{"formula": "calcite-type ScBO3", "case": "keeping the InBO3 lattice", "xc": "MACE-MPA-0 (machine-learned potential)", "remark": "without LO-TO splitting", "maximum zone-center phonon frequency (no LO-TO splitting) [cm⁻¹]": 1129}
{"formula": "SnSiGe", "sg": "Cm, #8", "xc": "SevenNet-l3i5 (machine-learned potential)", "remark": "without LO-TO splitting", "maximum zone-center phonon frequency (no LO-TO splitting) [cm⁻¹]": 351}
{"formula": "Ga2Se3", "sg": "R-3m", "xc": "LDA", "remark": "without LO-TO splitting", "maximum zone-center phonon frequency (no LO-TO splitting) [cm⁻¹]": 239}
{"formula": "B2 ScAl", "sg": "Pm-3m", "case": "-1.2% biaxial strain in the (001) plane", "xc": "PBEsol", "remark": "doubtful: differences from other cells or methods may come from unequal k-meshes, smearings or other settings; without LO-TO splitting", "maximum zone-center phonon frequency (no LO-TO splitting) [cm⁻¹]": 294}
{"formula": "LiScO2", "sg": "Pnma", "xc": "PBEsol", "remark": "without LO-TO splitting", "maximum zone-center phonon frequency (no LO-TO splitting) [cm⁻¹]": 683}
{"formula": "RuCoAl2", "sg": "Fm-3m, #225", "case": "-2.4% [111] uniaxial strain", "xc": "PBE", "remark": "without LO-TO splitting", "maximum zone-center phonon frequency (no LO-TO splitting) [cm⁻¹]": 369}
{"formula": "4H-SiC", "sg": "P63mc", "xc": "PBEsol", "remark": "without LO-TO splitting", "maximum zone-center phonon frequency (no LO-TO splitting) [cm⁻¹]": 910, "expt.": "SiC (3-layer polytype, F-43m): highest zone-centre phonon 795 cm⁻¹ (Raman)"}
{"formula": "Cs4SnPI3", "sg": "P-6m2", "xc": "SevenNet-l3i5+D3(BJ) (machine-learned potential)", "remark": "without LO-TO splitting", "maximum zone-center phonon frequency (no LO-TO splitting) [cm⁻¹]": 294}
{"formula": "Hg2ZnS2Se", "sg": "P3m1, #156", "case": "-2% [1-100] uniaxial strain", "xc": "Stillinger-Weber (force field)", "remark": "without LO-TO splitting", "maximum zone-center phonon frequency (no LO-TO splitting) [cm⁻¹]": 425}
{"formula": "YLuO3", "sg": "P3m1, #156", "xc": "SevenNet-0 (machine-learned potential)", "remark": "without LO-TO splitting", "maximum zone-center phonon frequency (no LO-TO splitting) [cm⁻¹]": 510}
{"formula": "clausthalite (PbSe)", "case": "(111) plane strained biaxially by +2%, remaining dimensions unchanged", "xc": "PET-OMAD-S (machine-learned potential)", "remark": "without LO-TO splitting", "maximum zone-center phonon frequency (no LO-TO splitting) [cm⁻¹]": 34, "expt.": "unstrained PbSe (rock-salt, Fm-3m): zone-centre TO phonon 5.5 meV"}
{"formula": "ErNbO4", "sg": "I-4m2, #119", "xc": "PET-OMat-S (machine-learned potential)", "remark": "without LO-TO splitting", "maximum zone-center phonon frequency (no LO-TO splitting) [cm⁻¹]": 662}
{"formula": "rock-salt VC", "case": "under 5 GPa", "xc": "PET-MAD-S 1.6 (machine-learned potential)", "remark": "without LO-TO splitting", "maximum zone-center phonon frequency (no LO-TO splitting) [cm⁻¹]": 538}
{"formula": "La2MoAl8", "sg": "P4/mmm, #123", "xc": "MACE-MPA-0 (machine-learned potential)", "remark": "without LO-TO splitting", "maximum zone-center phonon frequency (no LO-TO splitting) [cm⁻¹]": 315}
{"formula": "GdCo2SnGe", "sg": "I4mm, #107", "xc": "PET-OMat-S (machine-learned potential)", "remark": "without LO-TO splitting", "maximum zone-center phonon frequency (no LO-TO splitting) [cm⁻¹]": 283}
{"formula": "Ga2SeS", "case": "two-dimensional structure", "xc": "PBEsol", "remark": "without LO-TO splitting", "maximum zone-center phonon frequency (no LO-TO splitting) [cm⁻¹]": 355}